{"compound": "Ruddlesden-Popper strontium orthostannate", "space_group": "I4/mmm", "system": "at a pressure of 3 GPa", "method": "B3LYP", "absorption edge at α = 10 μm⁻¹ [eV]": 6.300, "spectral reflectance at 589 nm [%]": 8.617, "refractive index n (λ = 589 nm)": 1.831, "imaginary refractive index (589 nm)": 0.000, "refractive index n (λ = 193 nm)": 2.236, "imaginary refractive index (193 nm)": 0.178}
{"compound": "monoclinic bismuth disulfide", "space_group": "C2/m", "method": "LMBJ", "computed bandgap energy [eV]": 1.97, "measured": "band gap = 1.1 eV (monoclinic high-pressure phase, powder, UV-Vis-NIR spectroscopy)"}
{"compound": "triclinic Au4Ag3CdIn", "space_group": "P-1", "system": "P-1-ordered, unlike-pair fraction 100%", "method": "DFT (PBEsol)", "computed bandgap energy [eV]": 0.00}
{"compound": "tetragonal Ta2Co2Ag", "space_group": "P4/mbm", "method": "hybrid DFT (HSE06)", "B0 [GPa]": 214}
{"compound": "orthorhombic Ca2In", "space_group": "Cmcm", "method": "DFT (PBEsol)", "remark": "doubtful", "density of states within about 0.2 eV of the Fermi energy [states/eV per atom]": 0.789}
{"compound": "monoclinic C6H8Cl2N2Pd", "space_group": "P2/c", "method": "LAK", "remark": "doubtful: it includes the strain energy of another functional's geometry", "formation energy [eV per atom]": -0.32}
{"compound": "CaSe2", "space_group": "Pna21", "method": "OFR2", "formation energy [eV per atom]": -1.35}
{"compound": "cubic aluminum nitride", "space_group": "F-43m", "system": "at a pressure of 6 GPa", "method": "LAK", "me* [m0]": 0.38}
{"compound": "VMo3S7Se", "space_group": "Cm", "system": "-1% uniaxial strain along [001]", "method": "r2SCAN+D3(BJ)", "maximum distance from Se to its first-shell neighbors [Å]": 2.516, "strain averaged over the two transverse directions [%]": 0.189}
{"compound": "skippenite (Bi2Se2Te)", "method": "vdW-DF-cx", "direction-averaged hole mass mh (harmonic mean) [m0]": 0.429}
{"compound": "orthorhombic Sc2Ni2Zn", "space_group": "Immm", "method": "PBEsol+SOC", "density of states within about 0.2 eV of the Fermi energy [states/eV per atom]": 0.658}
{"compound": "monoclinic C4H6Se2", "space_group": "P2_1/c", "method": "HSE06+D3", "computed bandgap energy [eV]": 2.17}
{"compound": "orthorhombic Cu3TeF8", "space_group": "C222", "method": "DFT (PBEsol)", "magnetic moment per atom [μ_B/atom]": 0.08}
{"compound": "tetragonal FeNiCu2", "space_group": "I-4m2", "system": "in the unit cell of FePtCu2", "method": "DFT (PBEsol)", "element-resolved orbital moment for the most magnetic element [μ_B]": 0.087}
{"compound": "trigonal sodium titanium disulfide", "space_group": "P-3m1", "system": "at a pressure of 5 GPa", "method": "DFT (PBEsol)", "volume per atom [Å3/atom]": 16.5, "measured": "NaTiS2 (R-3m) at ambient pressure: volume = 17.87 Å³/atom (diffraction)"}
{"compound": "cubic InFeIr2", "space_group": "Fm-3m", "method": "SOGGA", "density of states within about 0.2 eV of the Fermi energy [states/eV per atom]": 0.933, "average band velocity magnitude at EF [10⁵ m/s]": 1.899, "spin polarisation near the Fermi level [%]": -80.34, "maximum site-projected spin moment [μ_B]": 3.163}
{"compound": "tetragonal Hf5As4", "space_group": "I4/m", "method": "DFT (r2SCAN)", "volume per atom [Å3/atom]": 22.4}
{"compound": "orthorhombic MoCu2B4", "space_group": "Immm", "system": "uniaxial ε_[010] = +2.25%, ε⊥ = 0", "method": "DFT (r2SCAN)", "density of states within about 0.2 eV of the Fermi energy [states/eV per atom]": 0.553, "E(ε) − E(0) [meV per atom]": 4.496, "uniaxial stress (+ tensile, − compressive) [GPa]": 7.221}
{"compound": "rutile tantalum dioxide", "method": "SevenNet-0 (machine-learned potential)", "formation energy [eV per atom]": -2.63}
{"compound": "trigonal InHgGaF6", "space_group": "P312", "method": "DFT (PBEsol)", "volume per atom [Å3/atom]": 17.0}
{"compound": "monoclinic ordered Ti0.5Hf0.5SnS4", "space_group": "P2/m", "method": "r2SCAN+D3(BJ)", "remark": "doubtful: the gap is so narrow that the bands may be crossed or inverted", "computed Eg (direct) [eV]": 0.183}
{"compound": "AgInSn", "space_group": "F-43m", "method": "PET-OMat-S (machine-learned potential)", "lowest q = 0 optical phonon frequency ν_opt (minus sign if imaginary) [cm^-1]": 95.32}
{"compound": "orthorhombic FeNi7B4", "space_group": "Cmm2", "method": "DFT (PBEsol)", "magnetic moment per atom [μ_B/atom]": 0.15}
{"compound": "monoclinic SbO2IF8", "space_group": "P2_1/c", "method": "rVV10", "remark": "without LO-TO splitting", "maximum zone-center phonon frequency (no LO-TO splitting) [cm^-1]": 731}